Simulation summary

* CrFe2Si (#139): PBEsol density of states N(E) averaged over approximately EF ± 0.4 eV 1.064 states/eV per atom, spin polarisation of the electronic states near the Fermi level 74.43 %, highest spin moment of any atom 1.261 μ_B
* Si2GeC (#12): LDA density of states N(E) averaged over approximately EF ± 0.4 eV 0.133 states/eV per atom, highest Γ-point phonon frequency of the simulation cell 746.7 1/cm
* eta-manganese(II) nitride, uniaxial strain ε = -2.4% along [001]: r2SCAN density of states N(E) averaged over approximately EF ± 0.4 eV 0.309 states/eV per atom, highest Γ-point phonon frequency of the simulation cell 697.8 1/cm, highest spin moment of any atom 3.493 μ_B; vs experiment: unstrained Mn3N2 (I4/mmm): ordered moment = 3.4 μB (for Mn, 11 K, neutron powder diffraction)
* MgLaNi2Ga2 (#12): LDA density of states N(E) averaged over approximately EF ± 0.4 eV 0.635 states/eV per atom